First-principles data

With PBE+D3(BJ), we obtain for triclinic ordered ZrBr₂.₅Cl₁.₅ [P1] (+2.4% biaxial strain parallel to (010)) (remark: doubtful) a hole mass (harmonic mean over directions) of 1.810 m_e.
Calculations on beta-Sn₃N₄ [P6₃/m] with MACE-MPA-0 (machine-learned potential) yield a formation energy of 0.2 eV per atom.
With GGA-PBE, we obtain for tetragonal GeCu₂O₄ [I4̄2m] a volume of 12 Å³ per atom.
With HSE06@PBE, we obtain for orthorhombic PbAs₂S₄ [Pnma] a calculated band gap of 1.4 eV.
With r²SCAN, we obtain for κ-Al₂O₃ (+1% biaxial strain parallel to (001)) (remark: doubtful) a hole mass (harmonic mean over directions) of 2.600 m_e.
Calculations on rhombohedral HfVO₄ (hafnium vanadium oxide) [R3̄m] with GGA-PBEsol yield a formation energy of -2.8 eV per atom.
With r²SCAN, we obtain for hcp Ru a density of states within about 0.2 eV of the Fermi level of 0.800 states/eV per atom and a mean Fermi velocity of 6.645 10⁵ m/s.
With PBE+D3(BJ), we obtain for trigonal TaSn₂S₃Se₃ [P3m1] a calculated band gap of 0.0 eV.
Calculations on 2H-GaP with GGA-PBEsol yield a volume of 20 Å³ per atom. In experiments on GaP (F-43m), the volume is 20.24 Å³/atom (diffraction).
With HSE06@PBE, we obtain for CsH2AsO4 [P21] a calculated band gap of 5.7 eV.
With DFT-LDA, we obtain for tetragonal WP (tungsten phosphide) [I4₁md] a volume of 14 Å³ per atom. In experiments on WP (Pnma), the volume is 14.39 Å³/atom (diffraction).
With r²SCAN, we obtain for hexagonal GaNbC₂ (gallium niobium carbide) [P6₃mc] a volume of 14 Å³ per atom.
With EAM (force field), we obtain for FePtNi6 [Cmcm] (-0.75% biaxial strain in the (010) plane) a volume of 11 Å³ per atom.
Calculations on In3Ga2As5 [I-4m2] (-1.5% biaxial strain in the (100) plane) with GGA-PBE yield a volume of 27 Å³ per atom.
With GGA-PBEsol, we obtain for orthorhombic GdScO₃ (gadolinium scandium oxide) [Pnma] (+1.6% strain applied along the [010] axis) a volume of 12 Å³ per atom. Experiment gives unstrained GdScO3 (Pnma) a volume of 12.47 Å³/atom (diffraction).
Calculations on Ti7C3N4 [I4mm] (at 1.5 GPa) with LAK yield a volume of 10 Å³ per atom.
Calculations on W3MoSe8 [P-6m2] (-2% biaxial strain in the (0001) plane) with GFN1-xTB (tight binding) yield an electron effective mass of 0.70 electron masses.
With PET-OMAD-S (machine-learned potential), we obtain for rhombohedral ordered In₀.₅Ga₁.₅O₃ [R3] (+2.4% strain applied along the [0001] axis) a lowest optical phonon at the zone centre (negative if imaginary) of 132.5 cm⁻¹.
Calculations on hexagonal CrSi₂ with PW91 yield a formation energy of -0.3 eV per atom. When it is measured, the formation enthalpy is -23 kcal/mol (298 K).
With SCAN, we obtain for rhombohedral TiWZrC₂ (titanium tungsten zirconium carbide) [R3m] a density of states within about 0.2 eV of the Fermi level of 0.297 states/eV per atom.
With r²SCAN+rVV10, we obtain for orthorhombic TiV₂NbO₈ (titanium vanadium niobium oxide) [Cmm2] ([001], [100] shear strain component = +1.5%) a density of states within about 0.4 eV of the Fermi level of 0.282 states/eV per atom, a spin polarisation near the Fermi level of 99.72 % and a largest spin moment on one atom of 1.504 μB.
Calculations on monoclinic intermetallic TaW₇ [P2/m] with PET-MAD-S 1.6 (machine-learned potential) yield a volume of 16 Å³ per atom.
Calculations on hexagonal La₂O₃ with GGA-PBE yield a static dielectric constant of 31. Experiment gives it a static permittivity of 30 (hexagonal).
Calculations on monoclinic W₃VO₈ (tungsten vanadium oxide) [C2/m] with GGA-PBEsol yield a density of states within about 0.4 eV of the Fermi level of 0.437 states/eV per atom.